First-principles data

Crystal & Space group & Theory & Result & observed \\
\hline
B1 scandium antimonide & - & r2SCAN+rVV10 & volume per atom 25.1 Å³/atom & volume 24.87 Å³/atom (diffraction) \\
La2PtGa7 & P4mm, no. 99 & DFT-r2SCAN & hyperbolic bandwidth 0.00 eV; average imaginary part of the interband relative permittivity (800–2500 nm) 53 & - \\
SrMgAl4 & P6/mmm, no. 191 & DFT-r2SCAN & shortest Al–Al distance 2.67 angstrom; dNN(Mg–Al) 3.03 angstrom; dNN(Sr–Al) 3.46 angstrom & - \\
CsK2CrF6 & P21/c & r2SCAN+U & Bader volume averaged over Cs sites 35.6 Å³; Bader volume averaged over K sites 19.6 Å³; Bader volume averaged over Cr sites 7.5 Å³; Bader volume averaged over F sites 16.2 Å³ & - \\
Hg2SO4 (mercurous sulfate) & P2/c, no. 13 & GW (G₀W₀@r2SCAN) & theoretical bandgap energy 3.96 eV & - \\
HfRhPtGa & I-4m2, no. 119 & DFT-r2SCAN & dNN(Hf–Pt) 2.78 angstrom; dNN(Hf–Rh) 2.78 angstrom; dNN(Rh–Ga) 2.78 angstrom & - \\
Ba3B6O11(OH)2 & Pc, no. 7 & DFT-r2SCAN & band gap pressure coefficient 64.2 meV/GPa; theoretical ∂Eg/∂(ln V) -5.00 eV; theoretical derivative of the smallest direct gap with respect to ln V -5.00 eV; bulk modulus of elasticity 77.8 GPa & - \\
La2Y3S4 & C2/m, no. 12 & DFT-r2SCAN & dNN(Y–S) 2.73 angstrom; dNN(La–S) 2.89 angstrom & - \\
Ti3TeSe6 & P-3m1, no. 164 & DFT-HSE06 & largest sphere-integrated Te moment magnitude 0.13 μ_B & - \\
Cu2ZnGaTe4 & I-42m, no. 121 & r2SCAN+rVV10 & volume per atom 26.5 Å³/atom & - \\
CaAg3Sn3 & R-3 & DFT-r2SCAN & reflectance at 450 nm 65 %; reflectance at 550 nm 63 %; reflectance at 633 nm 66 %; reflectance at 650 nm 66 % & - \\
Ni3PtO6 & R3, no. 146 & r2SCAN+U & dNN(Ni–O) 1.96 angstrom; dNN(Pt–O) 1.99 angstrom & - \\
Y2AgIn8 & P4/mmm, no. 123 & DFT-r2SCAN & bulk modulus B 60 GPa & - \\
ZnCr(BO3)2 & R-3, no. 148 & r2SCAN+U & elastic constant C15 10.5 GPa & - \\
K2LiUSe4 & P2/m, no. 10 & r2SCAN+rVV10 & dNN(U–Se) 2.66 angstrom; dNN(Li–Se) 2.79 angstrom; dNN(K–Se) 3.21 angstrom & - \\
LaPTe & Pnma, no. 62 & r2SCAN+rVV10 & La 5d electron count per atom (filled states) 2.1; La 4f electron count per atom (filled states) 0.2; centroid of the occupied La 4f PDOS (EF = 0) -1.68 eV; P 3p electron count per atom (filled states) 3.4; centroid of the occupied P 3p PDOS (EF = 0) -2.74 eV; Te 5s electron count per atom (filled states) 1.6 & - \\